BeHgS2 [R3m], +3.6% uniaxial strain along [0001], other dimensions held by PBEsol → average electron effective mass 0.10 m₀
CdMgTe<sub>2</sub> [P-4m2] by LDA → average electron effective mass 0.11 m₀
Na<sub>2</sub>O [Fm-3m], under 10 GPa pressure by PBE+D3(BJ) → average electron effective mass 0.36 m₀
2H-SZn, ε<sub>biax</sub> = -1% in the (0001) plane by PBEsol+D3 → average electron effective mass 0.18 m₀ [measured: unstrained SZn (P63mc): electron mass = 0.28 m_e (experimental value quoted from Madelung's 1992 compilation)]
stishovite (SiO2) [P42/mnm], at 8 GPa by LDA → average electron effective mass 0.49 m₀ [measured: SiO2 (amorphous): electron mass = 0.5 m_e (film, tunnelling effective mass, thermally grown thin oxide, Fowler-Nordheim tunnelling)]
AlN<sub>2</sub>Sc [R3m], +0.5% strain applied along the [1-100] axis by PBEsol (remark: doubtful) → average electron effective mass 1.69 m₀
NaCl-type HK by PBEsol → average electron effective mass 0.50 m₀
BeS<sub>2</sub>Zn [P-4m2], uniaxial strain ∥ [100]: +1%, transverse dimensions constant by PW91 → average electron effective mass 0.42 m₀